With WC, we obtain for CdAgKSeS (P-1) (remark: doubtful: it relaxed to a cell whose proportions differ from the given one's by over 8%) a calculated smallest direct gap of 2.036 eV. Calculations on Pt₂ZrSe₄Te₂ (P3m1) with TM (remark: doubtful: it includes the strain energy of another functional's geometry) yield an energy of formation of -0.62 eV per atom. With PBEsol, we obtain for cubic magnesium hexafluorozirconate an energy of formation of -3.71 eV per atom. With HSE06, we obtain for Zn₂Ru₂YC (P4/mmm) an energy of formation of -0.36 eV per atom. Calculations on Ru₂LaSiAs (I4mm) (+1% biaxial strain in the (001) plane) with HSE06 yield a volume of 18.1 Å³ per atom. Calculations on TiHf₂S₃Se₃ (R3) with rVV10 yield a volume of 23.2 Å³ per atom. With MACE-MPA-0 (machine-learned potential), we obtain for EuIrCuZn (R3m) a shear modulus (Hill average) of 31.04 GPa, a Young's modulus (Hill average) of 81.04 GPa, an elastic constant C11 of 146.2 GPa, an elastic constant C12 of 69.60 GPa, an elastic constant C13 of 27.49 GPa and an elastic constant C33 of 105.2 GPa. Calculations on GaInO₃ (Pcca) with r2SCAN yield a volume of 12.1 Å³ per atom. Experiment gives GaInO3 (P63/mmc) a volume of 11.42 Å³/atom (diffraction). With PBEsol, we obtain for AgPdLu₂ (P4/mmm) a density of 11.42 g/cm³, a mean distance to the nearest neighbour of 2.961 Å, a lattice constant a of 3.423 Å, a lattice constant c of 7.003 Å and a mean distance from the Lu site to its 14 nearest neighbours of 3.186 Å. With LDA, we obtain for LiCu2Si (Fm-3m) a density of states within about 0.2 eV of the Fermi level of 0.213 states/eV per atom and a mean Fermi velocity of 10.95 10⁵ m/s. Calculations on MoW₂S₆ (Cm) (+2.4% biaxial strain in the (001) plane, other dimensions held) with r2SCAN+D3(BJ) yield a lowest optical phonon at the zone centre (negative if imaginary) of 110.9 cm⁻¹. With PET-OMat-S (machine-learned potential), we obtain for InPt₂Mg (Pmm2) a shear modulus (Hill average) of 28.67 GPa, a Young's modulus (Hill average) of 80.25 GPa, a Poisson's ratio (Hill average) of 0.399, a longitudinal speed of sound in a polycrystal of 3.656 km/s, a transverse speed of sound in a polycrystal of 1.497 km/s and an elastic Debye temperature of 195.5 K. Calculations on Be₂HgCd₂S₅ (R3m) with r2SCAN yield a lowest optical phonon at the zone centre (negative if imaginary) of 22.42 cm⁻¹. Calculations on Fe3PbGe2 (P-6m2) with HSE06 yield an energy of formation of 0.13 eV per atom. With LDA, we obtain for ordered Sc₀.₇₅In₀.₂₅N (P4/mmm) (+1.5% uniaxial strain along [001], other dimensions held) an energy relative to the unstrained cell of 2.825 meV/atom and a uniaxial stress, positive in tension of 5.179 GPa. With optB88-vdW, we obtain for Al₆AgTi (P4/mmm) (remark: doubtful: it includes the strain energy of another functional's geometry) an energy of formation of -0.12 eV per atom.